{"compound": "orthorhombic MgInH5", "space_group": "Immm, #71", "method": "MS0", "theoretical energy band gap [eV]": 1.7}
{"compound": "trigonal TaNbSi3C5", "space_group": "P3m1, #156", "system": "under uniaxial strain of +1% in the [1-100] direction", "method": "HSE06 hybrid DFT", "theoretical energy band gap [eV]": 0.0}
{"compound": "Hf3VCo4", "space_group": "P4/mmm", "system": "-2% biaxial strain in the (001) plane", "method": "DFT (PBEsol)", "theoretical energy band gap [eV]": 0.0}
{"compound": "tetragonal W2CoPt4Cu", "space_group": "P4/mmm, #123", "method": "PBEsol+DMFT", "theoretical energy band gap [eV]": 0.0}
{"compound": "monoclinic Sc2Mn2Ga2C", "space_group": "C2/m, #12", "method": "DFT (PBEsol)", "theoretical energy band gap [eV]": 0.0}
{"compound": "LiCoC4O4", "space_group": "P-43m", "system": "at 2 GPa", "method": "HSE06 hybrid DFT", "theoretical energy band gap [eV]": 5.5}
{"compound": "trigonal platinum ditelluride (PtTe2)", "space_group": "P-3m1, #164", "system": "under biaxial strain of +1% in the (0001) plane", "method": "HSE06 hybrid DFT", "theoretical energy band gap [eV]": 0.0, "measured": "PtTe2 (1T monolayer, P-3m1): band gap = 0.51 eV (monolayer, film, scanning tunneling spectroscopy)"}
{"compound": "LuAuTe2", "space_group": "R-3m", "method": "MS0", "theoretical energy band gap [eV]": 0.0}